Calculated properties

Q: What does r²SCAN give for MgTiIrZn (space group F-43m)?
A: The computed E$_{g}$ is 0.00 eV.

Task: estimate the SCAN+rVV10 result for FeCo$_{2}$Ga (space group Fm$\bar{3}$m) (+1.5% uniaxial strain along [111]).
Answer: computed E$_{g}$ 0.00 eV
As measured, unstrained FeCo2Ga (Fm-3m) has a band gap of 0 eV (metallic, no gap).

Task: estimate the HSEsol result for CaZrN$_{2}$ (space group R$\bar{3}$m).
Answer: computed E$_{g}$ 1.33 eV

Task: estimate the SG4 result for TiAuZnSi (space group Pmmm).
Answer: computed E$_{g}$ 0.00 eV

Task: estimate the WC result for Nb$_{2}$Pt (space group I4/mcm) (+1.6% biaxial strain in the (001) plane).
Answer: computed E$_{g}$ 0.00 eV
In the lab, unstrained Nb2Pt (P42/mnm) shows a band gap of 0 eV (a metal, no gap).

Q: What does HSE give for Pd$_{2}$InGa (space group P4/mmm)?
A: The computed E$_{g}$ is 0.00 eV.

Task: estimate the HSEsol result for In$_{2}$N (space group R$\bar{3}$m).
Answer: computed E$_{g}$ 0.00 eV

Q: What does M06-2X give for LiBa$_{4}$CuC$_{2}$O$_{10}$ (space group I$\bar{4}$2m) (+1.5% uniaxial strain along [100])?
A: The computed E$_{g}$ is 6.14 eV.

Q: What does PBEsol+DMFT give for Ca2CuO3 (space group Immm) (on the lattice of Sr2CuO3)?
A: The computed E$_{g}$ is 1.40 eV.
Experimentally, unstrained Ca2CuO3 (Immm) has a band gap of 1.7 eV (electron spectroscopy).

Q: What does r²SCAN give for In$_{3}$Ga$_{3}$NPSb$_{4}$ (space group Pmm2)?
A: The computed E$_{g}$ is 0.00 eV.

Q: What does r²SCAN give for YPt$_{3}$P (space group P4mm)?
A: The computed E$_{g}$ is 0.00 eV.

Q: What does GGA-PBEsol give for BeZn4S3Te2 (space group R3m) (+1% biaxial strain in the (10-10) plane)?
A: The computed E$_{g}$ is 0.31 eV.